compound; space group; case; functional; remark; result; expt.
ZrTiS3Se; P3m1; -; rev-vdW-DF2; -; DOS within ~0.2 eV of EF 0.197 states/eV per atom; -
ψ-Au₃In₂; -; biaxially strained by +2% in the (0001) plane, cell otherwise fixed; DFT-PBEsol; -; DOS within ~0.2 eV of EF 0.308 states/eV per atom; -
Cu-Co compound CuCo; P3m1; constrained to the RhCo lattice; DFT (r2SCAN); -; "DOS within ~0.2 eV of EF 0.567 states/eV per atom; average electron speed at the Fermi level 4.775 10⁵ m/s; spin polarisation in the vicinity of the Fermi level -47.25 %; largest local magnetic moment (spin contribution) 1.948 μ_B"; -
InAlSe₂Te; Cm; -; DFT (LDA); -; DOS within ~0.2 eV of EF 0.155 states/eV per atom; -
mercury manganese telluride HgMnTe₂; P-3m1; -; DFT-PBE; -; "DOS within ~0.2 eV of EF 0.493 states/eV per atom; average electron speed at the Fermi level 3.695 10⁵ m/s; spin polarisation in the vicinity of the Fermi level -17.70 %; largest local magnetic moment (spin contribution) 2.727 μ_B"; -
ZrMoS4; P-6m2; -1.6% uniaxial strain along [0001]; DFT (LDA); doubtful; DOS within ~0.2 eV of EF 0.212 states/eV per atom; -
Pd₃Co₃GeSi₂; P-6; -; DFT-PBE; -; "DOS within ~0.2 eV of EF 0.901 states/eV per atom; spin polarisation in the vicinity of the Fermi level -49.42 %; largest local magnetic moment (spin contribution) 0.608 μ_B"; -
iridium platinum palladium silicide Ir₂PtPdSi₄; Pm; biaxially strained by -3.6% in the (001) plane, cell otherwise fixed; DFT-PBEsol; -; "DOS within ~0.2 eV of EF 0.143 states/eV per atom; ΔE vs. the undeformed cell 65.22 meV/atom; mean in-plane stress σ∥ (positive = tensile) -21.98 GPa"; -
titanium mononitride; Fm-3m; constrained to the HfN lattice; DFT-PBE; -; "DOS within ~0.2 eV of EF 0.546 states/eV per atom; average electron speed at the Fermi level 5.774 10⁵ m/s"; -
Li-Cd-Pb compound Li₂CdPb; Fm-3m; -; DFT-PBEsol; -; "DOS within ~0.2 eV of EF 0.325 states/eV per atom; average electron speed at the Fermi level 10.60 10⁵ m/s"; -
In₄NPSb₂; R3m; under an applied pressure of 1 GPa; DFT-PBEsol; -; DOS within ~0.2 eV of EF 0.176 states/eV per atom; -
NbTiSiGe; Pmmm; constrained to the ZrTiSiGe lattice; DFT-PBE; -; DOS within ~0.2 eV of EF 0.676 states/eV per atom; -
hexagonal close-packed magnesium metal; -; -; DFT (r2SCAN); -; "DOS within ~0.2 eV of EF 0.386 states/eV per atom; Tm 1043 K"; melting point 923 K (CRC Handbook value)
TiWN2; P4/mmm; -; DFT-PBE; -; "DOS within ~0.2 eV of EF 0.530 states/eV per atom; average electron speed at the Fermi level 6.203 10⁵ m/s"; -
zinc bismuth bromide Zn₂BiBr; R-3m; -; rSCAN; -; "DOS within ~0.2 eV of EF 0.275 states/eV per atom; average electron speed at the Fermi level 8.475 10⁵ m/s"; -
hafnium titanium nickel silicide Hf₂TiNiSi₄; Pm; -; LAK; -; DOS within ~0.2 eV of EF 0.463 states/eV per atom; -